First-principles data

AM05 predicts that rock-salt zinc(II) oxide (-0.75% (110) biaxial strain) has a calculated smallest direct gap of 2.342 eV. In experiments on unstrained ZnO (adamantine, P63mc), the band gap is 3.3 eV (300 K). HSE06 predicts that ilmenite-type ZnSnO3 (space group R-3) (-3% biaxial strain in the (0001) plane) has a calculated smallest direct gap of 3.619 eV. In experiments on unstrained ZnSnO3 (R-3), the band gap is 3.7 eV (powder, optical absorption). r²SCAN gives In2Ga3As4P (space group Cm) a mean distance from Ga to its 4 nearest neighbours of 2.450 Å and a mean distance from In to its 4 nearest neighbours of 2.610 Å. r²SCAN predicts that A-type lanthanum(III) oxide (+1% [1-100] uniaxial strain) has a volume of 16.4 Å³ per atom. In the lab, unstrained La2O3 (Ia-3) shows a volume of 18.62 Å³/atom (diffraction). r2SCAN+rVV10 gives Al2Cu2NiRhTa2 (space group P-4m2) a formation energy of -0.37 eV per atom. r²SCAN predicts that AlNiPtCo2Si (space group I212121) (-0.5% (100) biaxial strain) has a volume of 13.3 Å³ per atom. r²SCAN gives Ag4Rb2KCsTe4 (space group I4mm) a formation energy of -0.74 eV per atom. PET-OMAD-S (machine-learned potential) gives InTiSi (space group Cmcm) a lowest optical phonon at the zone centre (negative if imaginary) of 51.22 cm⁻¹. r2SCAN+D4 gives BaSrZnO2Br2 (space group Cm) a mean electronic relative permittivity of 3.508 and a long-wavelength refractive index (mean over directions) of 1.873. HSE06 predicts that GeSi4 (space group I-4m2) (at 0.5 GPa) (remark: without LO-TO splitting) has a highest zone-center phonon of 513 cm⁻¹. HSE06 gives Bi5SbWO12 (space group P1) (+1.5% (010) biaxial strain) a calculated smallest direct gap of 3.449 eV. r²SCAN predicts that ZnGaScO4 (space group R3m) (+0.75% (0001) biaxial strain) has a volume of 11.4 Å³ per atom.